PBEsol run on rhombohedral InAlPAs (R3m), neutral arsenic self-interstitial, 28-atom host supercell finished: maximum change in position of a host atom = 1.317 angstrom
PBEsol run on MoSTe, atomically thin sheet finished: calculated energy band gap = 0.9 eV
LDA run on hexagonal TiNbFe₄ (P6₃mc) finished: N(E) within ~0.4 eV of E_F = 1.343 states/eV per atom, degree of spin polarisation around E_F = -2.16 %, largest atomic spin magnetic moment = 0.400 Bohr magnetons
MACE-MPA-0 (machine-learned potential) run on ThSiO4 (I41/amd) finished: formation energy = -3.5 eV per atom; vs experimental value: formation enthalpy = -2144 kJ/mol, or -3.703 eV/atom (powder, 298 K, oxide melt solution calorimetry)
rSCAN run on orthorhombic TiTaAl₆ (Cmmm) finished: N(E) within ~0.4 eV of E_F = 0.300 states/eV per atom
PET-OMat-S (machine-learned potential) run on rhombohedral VSiC₂ (R3m) finished: c44 = 51.86 GPa
PBEsol+D3(BJ) run on CaGeN2 (I-42d), (110) surface, 7.7 Å film (remark: doubtful: it includes the strain energy of another functional's geometry) finished: surface formation energy = 1.9 J/m^2
PET-MAD-S 1.6+D3(BJ) (machine-learned potential) run on rhombohedral BiSbTe₃ (R3m), atomically thin sheet, 2-layer finished: cleavage energy E_cl = 0.4 J/m^2
LDA run on monoclinic MgAg₂ (C2/m), (110) facet, 8.9 Å thick film finished: calculated energy band gap = 0.0 eV
LDA run on orthorhombic Ti₃CoPt₂GeSi₂ (Amm2) (remark: doubtful: it includes the strain energy of another functional's geometry) finished: formation energy = -0.9 eV per atom
PBEsol+D3 run on trigonal Li₂BaMgAsPO₈ (P3) (remark: doubtful) finished: orientationally averaged effective hole mass (harmonic average) = 3.089 m0
PBE run on hexagonal dimanganese phosphide (P6̄2m), phosphorus-site selenium (site 1 of 2), 11.1% Se doping finished: N(E) within ~0.4 eV of E_F = 0.870 states/eV per atom, degree of spin polarisation around E_F = 27.85 %, total magnetic moment per cell = 32.36 Bohr magnetons, largest atomic spin magnetic moment = 2.709 Bohr magnetons
B3LYP run on alpha-trisilicon tetranitride, nitrogen-site oxygen (site 2 of 4), 1 of 16 replaced (remark: doubtful) finished: total magnetic moment per cell = 0.000 Bohr magnetons, largest atomic spin magnetic moment = 0.000 Bohr magnetons
PBEsol run on Li2Pt (P6/mmm), (11-20) surface, 8.3 Å film finished: average nearest-neighbor distance ⟨d_NN⟩ = 2.448 angstrom, geometric slab thickness excluding atomic radii = 6.375 angstrom, separation of the closest pair of atoms = 2.303 angstrom
rev-vdW-DF2 run on monoclinic NbWS₂Se₂ (Cm), atomically thin sheet, 2-layer (remark: doubtful) finished: E_vac − E_F = 6.0 eV
HSE06@PBE run on rhombohedral Mg₂SnSiO₆ (R3) finished: calculated largest spacing between adjacent energy levels near the Fermi level = 5.302 eV, calculated ε(lowest unoccupied) − ε(highest occupied) = 5.302 eV
HSE06@PBE run on orthorhombic MgZn₂Te₃ (Imm2), (100) facet, 8.7 Å thick film finished: EA = 3.0 eV
PBE run on W3Mo (Immm) finished: cell parameter a = 3.179 angstrom, lattice parameter b = 4.501 angstrom, lattice parameter c = 8.988 angstrom, ρ = 16.72 g/cm^3, average nearest-neighbor distance ⟨d_NN⟩ = 2.752 angstrom, separation of the closest pair of atoms = 2.752 angstrom
PBE run on monoclinic OsRuP₄ (P2₁/c) finished: K_0 = 198 GPa
PBEsol run on orthorhombic CoNiGeSi (Pmc2₁) (remark: without LO-TO splitting) finished: maximum zone-center phonon frequency (no LO-TO splitting) = 398 cm^-1
RPBE run on tetragonal PbSn₄Te₅ (I4/mmm), (110) facet, 9.7 Å thick film finished: surface formation energy = 0.1 J/m^2
r2SCAN+rVV10 run on MoO3-II (P21/m), F substituting for O (site 2 of 3), 1 in 24 finished: substitution energy = -0.5 eV
PET-MAD-S 1.6 (machine-learned potential) run on tetragonal Cd₂STe (P4̄m2), tellurium-site arsenic, 1 of 8 replaced finished: substitution energy = 1.2 eV
PBE+rVV10L run on monoclinic Ti₃ZrS₈ (P2/m) finished: N(E) within ~0.4 eV of E_F = 0.185 states/eV per atom
PBE run on L12 Ni₃Fe finished: mean atomic volume = 11 Å^3/atom; vs experimental value: volume = 11.14 Å³/atom (diffraction)
PBEsol run on Ba₃GaN₃, film, in (0001) orientation,, ~8 Å thick, indexed on the ordered crystal's axes, outermost Ga replaced by Sc finished: EA = 2.0 eV
PBEsol+D3(BJ) run on monoclinic SnGe₂N₄ (P2₁/m) finished: calculated smallest valence-to-conduction band gap at the same k-point = 1.169 eV
r2SCAN run on polar orthorhombic zirconium oxide finished: cell parameter a = 5.287 angstrom, lattice parameter b = 5.073 angstrom, lattice parameter c = 5.097 angstrom; vs experimental value: a = 5.26, b = 5.068, c = 5.077 Å (diffraction, on the paper's own axes)
PBE run on 2H-MoTe2 (P63/mmc), sheet, 1 layer finished: EA = 3.7 eV; vs experimental value: MoTe2 (P63/mmc): electron affinity = 4.14 eV (film, 5.6 nm, UPS valence edge combined with the Tauc gap)
PBEsol run on orthorhombic WTiO₄ (Pmn2₁), (100) facet, 8.5 Å thick film finished: N(E) within ~0.2 eV of E_F = 0.408 states/eV per atom
PBEsol run on monoclinic W₂MoSi₆ (C2/m), (100) facet, 3.9 Å thick film finished: E_vac − E_F = 4.8 eV
PBE run on HfZr2TaS8, Y substituting for Zr (site 1 of 2) in a sheet, 1 in 4 (remark: doubtful: it includes the strain energy of another functional's geometry) finished: substitution energy = -0.5 eV